DFT results

Within DFT-PBE, Ga3AsSb2 [P3m1] is found to have an atomic volume of 28 Å³ per atom. Within rev-vdW-DF2, Pt2MoTaSe8 [P-6m2] ([1-100] axis strained uniaxially by -1.6%) is found to have an atomic volume of 21 Å³ per atom. Cu3Ni [P-6m2] was studied in EAM (force field), where its atomic volume equals 12 Å³ per atom. Within PET-OMat-S (machine-learned potential), YLiTe2 [R3m] is found to have a lowest ω_opt(Γ) (< 0 if imaginary) of 20.96 cm^-1. Mg2MoB6 [P6/mmm] was studied in WC (remark: doubtful), where its DOS within ~0.2 eV of EF equals 0.256 states/eV per atom. Within RPBE, a 2D form of Ti2N2FBr (remark: doubtful) is found to have a VBM depth below vacuum of 6.3 eV. Sn4Ni3Co3TeS3 [Cm] ([010] axis strained uniaxially by -1.6%) was studied in PET-OMAD-S (machine-learned potential), where its energy relative to the unstrained structure equals 1.381 meV/atom and its uniaxial stress (+ tensile, − compressive) equals -1.770 GPa. Measurements on WN (phase not stated) find a formation enthalpy of -24 kJ/mol. Within revPBE, tungsten mononitride [C2/m] (remark: doubtful: it includes the strain energy of another functional's geometry) is found to have an E_f of 0.1 eV per atom. Experimentally, unstrained Cs2PtCl6 (Fm-3m) has an optical gap of 2.16 eV (powder). vacancy-ordered double perovskite Cs2PtCl6 [Fm-3m] (-0.5% uniaxial strain along [111]) was studied in WC, where its computed band gap equals 2.0 eV. Hg6S3Se2Te [P3m1] was studied in DFT-PBE (remark: doubtful), where its lattice constant c equals 21.57 angstrom. A 2D form of chromium antimony trisulfide was studied in HSE03 (remark: doubtful: this k-mesh is coarse for a metal), where its work function φ equals 5.6 eV. In2NP [P3m1] was studied in MACE-MPA-0 (machine-learned potential) (remark: without LO-TO splitting), where its ω_max(Γ) equals 473 cm^-1. Within PBE+U, Zn5Eu2Sb [Cmcm] is found to have a maximum atom-resolved spin moment of 6.740 Bohr magnetons. yttrium niobate [P21/c] ([001] axis strained uniaxially by +1.2%) was studied in DFT-PBE, where its energy relative to the unstrained structure equals 0.868 meV/atom and its uniaxial stress (+ tensile, − compressive) equals 1.793 GPa. Experiment gives BaTe (Fm-3m) a volume of 42.62 Å³/atom (diffraction). Within SevenNet-0 (machine-learned potential), B1 barium telluride is found to have an atomic volume of 44 Å³ per atom. Zr2ScLuO7 [Imma] was studied in DFT-PBEsol, where its me* equals 0.60 m0. In the lab, FeCo2Si (Fm-3m) shows a saturation moment per atom of 1.5 μB (L2_1, 5 K, bulk, prepared at 1000 C). Within TPSS, FeCo2Si [Fm-3m] is found to have a net magnetization of 1.4 Bohr magnetons per atom. eta-InCu2 [P63/mmc] was studied in PW91, where its atomic volume equals 15 Å³ per atom. YNaSe2 [R-3m] was studied in DFT-PBE (remark: without LO-TO splitting), where its ω_max(Γ) equals 213 cm^-1. Within GFN1-xTB (tight binding), PbSnSi4Ge6 [C222] is found to have an atomic volume of 25 Å³ per atom. AlGaInN3 [Imm2] was studied in revPBE, where its atomic volume equals 11 Å³ per atom. Within DFT-PBE, MnY2P3 [P63/mmc] is found to have an E_f of -0.8 eV per atom. Within DFT-PBE, Al2CS [R3m] ([1-100] axis strained uniaxially by -0.5%) is found to have a strain averaged over the two transverse directions of 0.113 %. Within PET-OMat-S (machine-learned potential), InTlAsBr [Fmmm] (remark: without LO-TO splitting) is found to have an ω_max(Γ) of 205 cm^-1.